Calculated properties

In experiments on BN (P63/mmc), the band gap is 6.4 eV (hexagonal, approximate). When hexagonal boron nitride is calculated with r2SCAN+rVV10, the calculated E_gap is 4.72 eV.
When SmZn (space group Pm-3m) is calculated with r2SCAN (remark: 4f levels left out), the calculated E_gap is 0.00 eV.
We ran r2SCAN on Ti2SnO6 (space group P-31m, No. 162) and found that its calculated E_gap is 2.40 eV.
We ran r2SCAN on SrHo2Al2O7 (space group I4/mmm, No. 139) (remark: 4f levels left out) and found that its calculated E_gap is 4.62 eV.
We ran r2SCANh on LiAg7Cd4Si4S16 (space group P1, No. 1) and found that its calculated E_gap is 2.32 eV.
As measured, MgSnO3 (phase not stated) has an optical gap of 3.38 eV (film, direct allowed, spray-deposited from 1:1 Mg:Sn solution, annealed at 500 C, Tauc plot). We ran HSE06 on magnesium metastannate (space group Cmcm, No. 63) and found that its calculated E_gap is 3.82 eV.
When PbMg26Se27 (space group Fm-3m, No. 225) is calculated with r2SCANh, the calculated E_gap is 2.98 eV.
We ran HSE06 on Ag2ZnSnS4 (space group I-42m) and found that its calculated E_gap is 1.34 eV.
We ran an optimally tuned hybrid with spin-orbit coupling on Sb8O(NO3)(PO4)7 (space group Cm) and found that its calculated E_gap is 4.27 eV.
We ran G0W0 with spin-orbit coupling on RhSbSe (space group P2_13, No. 198) and found that its calculated E_gap is 1.27 eV.
We ran HSE06 on Sr2ZnS3 (space group Pnma) and found that its calculated E_gap is 3.34 eV.
When B16PoSe15 (space group Cm) is calculated with HSE06, the calculated E_gap is 2.64 eV.
In the lab, AlP (F-43m) shows a band gap of 2.45 eV (300 K, indirect absorption edge). We ran DD-r2SCANH on zinc-blende aluminum phosphide (space group F-43m, No. 216) and found that its calculated E_gap is 2.59 eV.
As measured, ZnSnO3 (R-3) has an optical gap of 3.7 eV (at an unstated temperature, by optical absorption). When ilmenite-type ZnSnO3 (space group R-3) is calculated with r2SCAN+rVV10, the calculated E_gap is 2.20 eV.
When CsCu3Te3 (space group Cmcm, No. 63) is calculated with HSE06, the calculated E_gap is 0.00 eV.
We ran HSE06 on K3AsSe3 (space group P2_13, No. 198) and found that its calculated E_gap is 3.00 eV.
We ran r2SCANh on Ba8BeSn7O16 (space group P1, No. 1) and found that its calculated E_gap is 2.01 eV.
We ran r2SCAN on Cu3InO6 (space group R-3m, No. 166) and found that its calculated E_gap is 0.59 eV.
When TiIrO4 (space group Cmmm, No. 65) is calculated with r2SCAN, the calculated E_gap is 0.00 eV.
When Pd2F5 (space group P-1, No. 2) is calculated with HSE06, the calculated E_gap is 2.29 eV.
Measurements on PbO (P4/nmm) find a band gap of 1.96 eV (α, direct). When α-lead(II) oxide is calculated with r2SCAN+rVV10, the calculated E_gap is 1.49 eV.
When PrCuO2 (space group R-3m, No. 166) is calculated with HSE06 (remark: 4f levels left out), the calculated E_gap is 3.75 eV.
When tristrontium tungstate (space group P2_1/c, No. 14) is calculated with HSE06, the calculated E_gap is 4.57 eV.
We ran HSE06 on lead arsenite (space group P2_1/c, No. 14) and found that its calculated E_gap is 3.97 eV.